First-principles data

With DFT (PBEsol), we obtain for MgS (P63mc) a mass per unit volume of 2.078 g/cm3, a nearest-neighbor distance averaged over all atoms of 2.444 Å, an a of 4.008 Å, a lattice constant c of 12.96 Å and an average of the 4 shortest interatomic distances from the Mg site of 2.446 Å. Experimentally, MgS (Fm-3m) has a density of 2.68 g/cm³ (pycnometry).
With rev-vdW-DF2, we obtain for silicon diselenide (SiSe2) (P-3m1) a mass per unit volume of 4.758 g/cm3, a nearest-neighbor distance averaged over all atoms of 2.485 Å, an a of 3.503 Å, a lattice constant c of 6.110 Å and a closest interatomic contact involving silicon of 2.485 Å. In the lab, SiSe2 (Ibam) shows a density of 3.65 g/cm³.
Calculations on ClIZr (P1) (Cm site ordering) with HSE06+D3 yield a mass per unit volume of 4.884 g/cm3 and a nearest-neighbor distance averaged over all atoms of 2.712 Å.
With r2SCAN meta-GGA, we obtain for TaAu2Pd (Pmmn) a mass per unit volume of 17.04 g/cm3, a nearest-neighbor distance averaged over all atoms of 2.763 Å, an a of 4.676 Å, a cell parameter along the b axis of 5.844 Å, a lattice constant c of 4.859 Å and an average of the 12 shortest interatomic distances from the Au site of 2.870 Å.
Calculations on Al3As3Ga4N4 (R3m) with r2SCAN meta-GGA yield a mass per unit volume of 4.854 g/cm3, a nearest-neighbor distance averaged over all atoms of 2.079 Å, an a of 3.509 Å, a lattice constant c of 61.65 Å and an average of the 4 shortest interatomic distances from the N site of 2.057 Å.
With r2SCAN+D3(BJ), we obtain for ReS2Se4Ti2 (P3m1) a mass per unit volume of 5.739 g/cm3, a nearest-neighbor distance averaged over all atoms of 2.499 Å, an a of 3.393 Å, a lattice constant c of 19.21 Å and an average of the 6 shortest interatomic distances from the Re site of 2.415 Å.
Calculations on AlCa3FO4 (I4/mcm) with r2SCAN meta-GGA yield a mass per unit volume of 3.493 g/cm3, a nearest-neighbor distance averaged over all atoms of 2.045 Å, an a of 6.362 Å, a lattice constant c of 10.82 Å and an average first-shell bond length around the Ca site of 2.532 Å.
With DFT (PBEsol), we obtain for Al4Mn3Ni (Pmmm) a mass per unit volume of 5.676 g/cm3, a nearest-neighbor distance averaged over all atoms of 2.496 Å, an a of 2.947 Å, a cell parameter along the b axis of 4.046 Å, a lattice constant c of 8.133 Å and an average of the 14 shortest interatomic distances from the Ni site of 2.665 Å.
With r2SCAN meta-GGA, we obtain for Cu2Pd6Zn (Fmmm) a mass per unit volume of 10.99 g/cm3, a nearest-neighbor distance averaged over all atoms of 2.589 Å, an a of 3.938 Å, a cell parameter along the b axis of 10.79 Å, a lattice constant c of 11.82 Å and an average of the 12 shortest interatomic distances from the Pd site of 2.729 Å.
Calculations on HgInLaTe3 (Cmcm) with HSE06 hybrid DFT yield a mass per unit volume of 6.629 g/cm3, a nearest-neighbor distance averaged over all atoms of 3.017 Å, an a of 4.564 Å, a cell parameter along the b axis of 15.35 Å, a lattice constant c of 11.97 Å and an average of the 4 shortest interatomic distances from the Hg site of 2.862 Å.
Calculations on lead zinc tungstate (Pb2ZnWO6) (Fm-3m) with DFT (PBEsol) yield a mass per unit volume of 9.933 g/cm3, a nearest-neighbor distance averaged over all atoms of 2.117 Å, an a of 7.979 Å and an average of the 12 shortest interatomic distances from the Pb site of 2.822 Å.
Calculations on Ir2PdSi2 (P4/mbm) with r2SCAN meta-GGA yield a mass per unit volume of 13.23 g/cm3, a nearest-neighbor distance averaged over all atoms of 2.499 Å, an a of 7.029 Å, a lattice constant c of 2.780 Å and an average of the 13 shortest interatomic distances from the Ir site of 2.731 Å.
With r2SCAN meta-GGA, we obtain for CuRh2Zr (I4/mmm) a mass per unit volume of 9.939 g/cm3, a nearest-neighbor distance averaged over all atoms of 2.695 Å, an a of 4.401 Å, a lattice constant c of 6.222 Å and an average of the 12 shortest interatomic distances from the Rh site of 2.833 Å.
Calculations on AsNi9Os2 (P4/mmm) with DFT (PBEsol) yield a mass per unit volume of 12.10 g/cm3, a nearest-neighbor distance averaged over all atoms of 2.507 Å, an a of 3.546 Å, a lattice constant c of 10.73 Å and an average of the 12 shortest interatomic distances from the Os site of 2.513 Å.
With r2SCAN meta-GGA, we obtain for Ga3Ir3NbTa2 (Amm2) a mass per unit volume of 14.79 g/cm3, a nearest-neighbor distance averaged over all atoms of 2.658 Å, an a of 2.922 Å, a cell parameter along the b axis of 12.85 Å, a lattice constant c of 7.415 Å and an average of the 12 shortest interatomic distances from the Ga site of 2.812 Å.
With r2SCAN+rVV10, we obtain for matlockite-type BrFPb a mass per unit volume of 7.735 g/cm3, a nearest-neighbor distance averaged over all atoms of 2.753 Å, an a of 4.171 Å, a lattice constant c of 7.556 Å and a closest interatomic contact involving lead of 2.539 Å. In experiments on BrFPb (P4/nmm), a = 4.18, c = 7.59 Å.
With r2SCAN meta-GGA, we obtain for AlNV3 (Cmcm) a mass per unit volume of 5.400 g/cm3, a nearest-neighbor distance averaged over all atoms of 2.099 Å, an a of 2.879 Å, a cell parameter along the b axis of 10.39 Å, a lattice constant c of 7.971 Å and an average of the 8 shortest interatomic distances from the Al site of 2.618 Å.
Calculations on BiCl5La2Na2 (I4/mmm) with r2SCAN+D3(BJ) yield a mass per unit volume of 3.429 g/cm3, a nearest-neighbor distance averaged over all atoms of 2.893 Å, an a of 6.194 Å, a lattice constant c of 17.93 Å and an average of the 6 shortest interatomic distances from the Bi site of 3.137 Å.
With r2SCAN meta-GGA, we obtain for CoMoTi3V3 (Fmmm) a mass per unit volume of 6.521 g/cm3, a nearest-neighbor distance averaged over all atoms of 2.425 Å, an a of 9.457 Å, a cell parameter along the b axis of 9.647 Å and a lattice constant c of 10.08 Å.
Calculations on AlCoRuW (Pmmm) with DFT (PBEsol) yield a mass per unit volume of 11.53 g/cm3, a nearest-neighbor distance averaged over all atoms of 2.579 Å, an a of 2.966 Å, a cell parameter along the b axis of 4.221 Å, a lattice constant c of 4.267 Å and an average of the 8 shortest interatomic distances from the W site of 2.589 Å.
With DFT (PBEsol), we obtain for CoFe2Ni3 (Amm2) a mass per unit volume of 9.022 g/cm3, a nearest-neighbor distance averaged over all atoms of 2.450 Å, an a of 4.025 Å, a cell parameter along the b axis of 2.452 Å, a lattice constant c of 12.94 Å and an average first-shell bond length around the Ni site of 2.578 Å.
Calculations on Al4AsN2P (Cm) with r2SCAN meta-GGA yield a mass per unit volume of 3.255 g/cm3, a nearest-neighbor distance averaged over all atoms of 2.033 Å, an a of 13.13 Å, a cell parameter along the b axis of 3.494 Å, a lattice constant c of 6.065 Å and a cell angle beta (conventional cell) of 117.5 deg.
With rVV10, we obtain for ordered SnReS1.5Te2.5 (P3m1) a mass per unit volume of 7.123 g/cm3, a nearest-neighbor distance averaged over all atoms of 2.852 Å, an a of 3.460 Å, a lattice constant c of 30.23 Å and an average of the 6 shortest interatomic distances from the Sn site of 3.195 Å.
With r2SCAN meta-GGA, we obtain for Li2SiSrTe4 (P-421m) a mass per unit volume of 4.124 g/cm3, a nearest-neighbor distance averaged over all atoms of 2.790 Å, an a of 6.737 Å and a lattice constant c of 11.36 Å.